DFT results

Q: What does DFT (r2SCAN) give for Si2C5 (space group Pna2_1, no. 33)?
A: The volume per atom is 12.3 Å3/atom.

Q: What does HSE06+D3 give for ZnInGaSnP4 (space group I-4, no. 82)?
A: The volume per atom is 22.0 Å3/atom.

Task: estimate the DFT (r2SCAN) result for MgHfTaN3 (space group P-6m2, no. 187).
Answer: volume per atom 10.9 Å3/atom

Q: What does DFT (r2SCAN) give for KCdBr3 (space group R-3, no. 148)?
A: The volume per atom is 33.9 Å3/atom.

Q: What does DFT (r2SCAN) give for Zn3InO4 (space group I-42m, no. 121)?
A: The volume per atom is 13.1 Å3/atom.

Task: estimate the DFT (r2SCAN) result for Ti2Nb2In (space group I4/mmm, no. 139).
Answer: volume per atom 18.3 Å3/atom

Task: estimate the hybrid DFT (HSE06) result for NaTaO3 (space group R-3c).
Answer: volume per atom 11.8 Å3/atom
Experiment gives NaTaO3 (Pnma) a volume of 12.54 Å³/atom (diffraction).

Task: estimate the r2SCAN+rVV10 result for CsRbCdSnTe4 (space group I222).
Answer: volume per atom 37.4 Å3/atom

Q: What does r2SCAN+rVV10 give for niobium disulfide (space group P6_3/mmc, no. 194)?
A: The volume per atom is 19.4 Å3/atom.

Q: What does DFT (r2SCAN) give for Li2AlBS4 (space group I-4)?
A: The volume per atom is 17.4 Å3/atom.

Task: estimate the r2SCAN+rVV10 result for Ag4CuI5 (space group C2/m, no. 12).
Answer: volume per atom 30.8 Å3/atom

Q: What does DFT (r2SCAN) give for Hf5CuSn3 (space group P63/mcm)?
A: The volume per atom is 20.3 Å3/atom.